Calculated properties

LaAl2Si2 in P-3m1
functional: r²SCAN
bulk modulus: 77 GPa

WMoO6 in P-1
functional: r2SCAN+U
static permittivity: 99.5

GaAl4P5 in R3m
functional: HSE06
theoretical least direct gap: 2.89 eV
theoretical band gap with spin-orbit coupling: 2.55 eV

Pt2B in P42/mnm
functional: r²SCAN
volume: 13.4 Å³ per atom

Cs7Lu3Ga4HfO16 in P-4
functional: r2SCANh
theoretical band gap: 4.76 eV

tapiolite-(Mn) (MnTa2O6)
functional: r2SCAN+U
volume: 11.8 Å³ per atom
experiment: MnTa2O6 (Pbcn): volume = 11.71 Å³/atom (diffraction)

Ba3GeO in Pnma
functional: HSE06
theoretical band gap: 0.64 eV
experiment: optical gap = 0.58 eV (at an unstated temperature, by diffuse reflectance, on a polycrystal)

Al5Nb3O12 in P-3c1
functional: r2SCAN+rVV10
theoretical Kane energy of the transition across the least direct gap: 0.52 eV

rock salt SnP in Fm-3m
functional: r2SCAN, from the Fermi surface
mean plasma frequency: 8.88 eV

Y2Cu(SO4)2(TeO3)2 in P-1
functional: Boltzmann equation in r2SCAN+U
remark: without scattering by spins
ratio of the lattice thermal conductivity in r2SCAN+U at 300 K in the best direction to that in the worst: 1.8
lattice thermal conductivity in r2SCAN+U at 300 K in the worst direction: 1.62 W/(m K)
mean lattice thermal conductivity at 300 K by the Boltzmann equation in r2SCAN+U: 2.31 W/(m K)

SrLu2H4O2 in P-3m1
functional: r²SCAN
energy of formation: -1.80 eV per atom

Mg3Zn3Mn2Mo7ON14 in P3m1
functional: r²SCAN
energy of formation: -0.81 eV per atom